Calculated properties

PBE run on zinc-blende BiGa finished: density of states within about 0.2 eV of the Fermi energy = 0.093 states/eV per atom
LAK run on (110) rock-salt MgSe surface (Fm-3m, no. 225), t_film = 11.7 Å finished: theoretical electronic band gap = 1.86 eV; vs lab value: bulk MgSe (zinc blende, F-43m): band gap = 4.05 eV (300 K)
HSE06 run on zinc-blende GaAs (F-43m, no. 216) finished: theoretical electronic band gap = 1.63 eV; vs lab value: band gap = 1.43 eV (bulk)
PBE run on (110) CsCl-type PbLi surface, t_film = 12.4 Å (remark: doubtful: the k-mesh, or the interpolation on it, may be too coarse) finished: density of states within about 0.2 eV of the Fermi energy = 0.279 states/eV per atom
PBEsol run on (001) rock-salt ScSe surface (Fm-3m, no. 225), t_film = 10.8 Å finished: surface formation energy = 0.44 J/m²
PBEsol run on tetragonal Bi2O2Se (I4/mmm, no. 139), nitrogen at the oxygen position (N(O)), on 1 of 10 sublattice sites finished: theoretical widest DOS gap near the Fermi level E_F = 0.658 eV, theoretical gap between the highest occupied and lowest unoccupied levels = 0.000 eV
PBEsol run on rhombohedral CdSnTe2 (R-3m, no. 166), neutral tin interstitial (Sn(i)), 28-atom supercell finished: density of states within about 0.4 eV of the Fermi energy = 0.274 states/eV per atom
PBE run on monoclinic SnGeSb2Te5 (Cm, no. 8) finished: lattice constant a = 13.90 angstrom, b = 6.212 angstrom, cell length c = 9.809 angstrom, density = 5.912 g/cm³, average nearest-neighbour interatomic distance = 2.904 angstrom, conventional unit cell angle β = 134.6 °; vs lab value: SnGeSb2Te5 (trigonal, P-3m1): density = 6.46 g/cm³ (X-ray density)
PET-OMat-S (machine-learned potential) run on C15 Ir2Sr, neutral missing iridium atom (v(Ir)), 24-atom supercell, Sr-rich conditions finished: energy of formation = 0.53 eV
r2SCAN run on LaH3 (Fm-3m) (remark: doubtful: it includes the strain energy of another functional's geometry) finished: formation enthalpy = -0.68 eV per atom
PBEsol run on orthorhombic VTi2HfO8 (Cmm2, no. 35), gallium at the titanium position (Ga(Ti)) (site 2 of 2), on 1 of 4 sublattice sites finished: density of states within about 0.4 eV of the Fermi energy = 0.218 states/eV per atom, spin polarization near the Fermi level = 48.93 %, total magnetic moment per cell = 1 μ_B, largest single-site spin moment (m_max) = 0.696 μ_B
PBEsol run on GeSi2N4 (I-42d), neutral Ge vacancy, 28-atom cell finished: average nearest-neighbor outward relaxation at the defect site = 0.086 angstrom, largest displacement of a host atom = 0.139 angstrom
SevenNet-0 (machine-learned potential) run on (001) NaCl-type SnP surface, t_film = 16.8 Å finished: surface formation energy = 0.28 J/m²
PBE run on (010) orthorhombic Al2Ga2Sr surface (Imm2, no. 44), t_film = 8.9 Å finished: density of states within about 0.2 eV of the Fermi energy = 0.443 states/eV per atom
PET-MAD-S 1.6 (machine-learned potential) run on (010) monoclinic Ga5As4Sb surface (Cm, no. 8), t_film = 6.2 Å finished: surface formation energy = 0.67 J/m²
r2SCAN run on InSb, (110) slab, thickness ~9 Å, As replacing the outermost Sb atoms finished: ionization potential (IP) = 4.97 eV
PBEsol run on monoclinic Cd6S5Se (Cm, no. 8), arsenic at the sulfur position (As(S)) (site 5 of 5), with 20% arsenic finished: theoretical gap between the highest occupied and lowest unoccupied levels = 0.000 eV
PBE run on (010) orthorhombic SiO2 surface (Pna21, no. 33), t_film = 7.1 Å finished: theoretical E_g^dir = 3.641 eV; vs lab value: bulk SiO2 (P42/mnm): optical gap = 8.75 eV (single crystal, 290 K, optical absorption threshold)
r2SCAN run on anhydrite (CaSO4) (Cmcm, no. 63), yttrium at the calcium position (Y(Ca)), with 16.7% yttrium finished: theoretical widest DOS gap near the Fermi level E_F = 6.450 eV, theoretical gap between the highest occupied and lowest unoccupied levels = 0.000 eV
PBEsol run on (110) orthorhombic NiCo2Ti3Si3 surface (Amm2, no. 38), t_film = 5.2 Å finished: work function = 4.15 eV
PBE run on (11-20) rhombohedral NbZrC2 surface (R-3m, no. 166), t_film = 6.5 Å finished: surface formation energy = 3.08 J/m²
PBE run on Bi2InSbTe3Se3, neutral Sb-on-Bi antisite (next to 4 Se and 2 Te) in a sheet, 20-atom cell, from the pure elements finished: energy of formation = 0.31 eV
PBE run on Al2MgO4 spinel, neutral missing aluminum atom (v(Al)), relative to the pure elements, supercell of 28 atoms (remark: doubtful: it includes the strain energy of another functional's geometry) finished: energy of formation = 11.88 eV
PBEsol run on trigonal Na7BaCs4 (P-3m1, no. 164) finished: theoretical electronic band gap = 0.00 eV